Computed values

compound	space group	functional	heat of formation [eV/atom]	observed
AgCa2LaSe4	I4/mmm	r2SCAN	-1.88	-
silver iodide AgI2	R-3m	r2SCAN+rVV10	-0.10	-
intermetallic La4Pt3	I-43d	PBEsol	-0.95	-
TlAg2BS3	Pmmn	r2SCAN	-0.35	-
hafnium titanium oxide HfTiO4	I4_1/a	PBE	-3.22	HfTiO4 (orthorhombic alpha-PbO2 type, disordered, Pbcn): formation enthalpy = -2034 kJ/mol (powder, 298 K, oxide-melt solution calorimetry with tabulated oxide enthalpies)
K2PtP4	C2/m	r2SCAN	-0.52	-
sodium uranium fluoride Na2UF8	I4/mmm	r2SCAN	-3.35	-
ZrAuZn	P63/mmc	r2SCAN	-0.53	-
Cd3SeS2I4	Pm	HSE06	-0.55	-
BeSO4	I-43d	r2SCAN	-1.95	BeSO4 (I-4): formation enthalpy = -1196 kJ/mol (298 K)
intermetallic Th2ReOs3	Cmcm	r2SCAN	-0.26	-
samarium vanadium oxide SmVO4	P6_222	r2SCAN	-3.17	-
Rb2LiPO4	Cmc2_1	r2SCAN	-2.46	-
beta-BiI	-	r2SCAN+rVV10	-0.33	formation enthalpy = -13.33 kcal/mol (298 K)
SrAuBi	F-43m	r2SCAN	-0.80	-
P3N5	Pbam	r2SCAN	-0.29	P3N5 (phase not stated): formation enthalpy = -70.4 kcal/mol (from red P)
intermetallic VCo	P4/mmm	PBE	-0.14	-
sodium calcium phosphide NaCaP	F-43m	PBE	-0.84	-
KNi2SbTe2	P6_3/mmc	r2SCAN	-0.47	-
LiHSe	P4/nmm	r2SCAN+rVV10	-0.69	-
scandium platinum phosphide ScPtP	P6_3/mmc	r2SCAN	-1.32	-
cesium palladium gold chloride CsPdAuCl6	F-43m	r2SCAN+rVV10	-0.92	-
Sr2ZnO2Cl2	I4/mmm	r2SCAN	-2.56	-
CsLuMo2O8	P-3m1	HSE06	-2.47	-